DFT results

DFT-PBEsol gives chalcopyrite copper indium sulfide [I-42d, #122] (+3% uniaxial deformation along [100]) a c-axis length of 10.92 Å, a volumetric mass density of 4.816 g cm⁻³, a mean distance to the closest neighbouring atom of 2.339 Å, a shortest bond length from Cu to its first coordination sphere of 2.287 Å, a longest Cu bond length in the first coordination shell of 2.291 Å and an average strain perpendicular to the loading direction of -1.180 %. Experimentally, unstrained CuInS2 (I-42d) has a = 5.523, c = 11.125 Å (single crystal, powder X-ray diffraction). Experimentally, unstrained CuInS2 (chalcopyrite, I-42d) has a density of 4.75 g/cm³.

DFT-PBEsol predicts that VMoP2 [P63/mmc, #194] has a stiffness matrix element C33 of 450.5 GPa, a stiffness matrix element C44 of 220.1 GPa, a Poisson's ratio from the Hill-averaged bulk and shear moduli of 0.223, a longitudinal wave speed cL in a polycrystal of 7.946 km/s, a vt (polycrystal) of 4.745 km/s and a ΘD (elastic) of 656.5 K.

DFT-PBEsol gives CdMnSSe [Pmm2, #25] a bulk modulus of 56 GPa.

rev-vdW-DF2 predicts that GeBi2Te4 [R-3m] has a cell volume per atom of 32.5 Å3/atom. Experimentally, it has a volume of 29.61 Å³/atom (diffraction).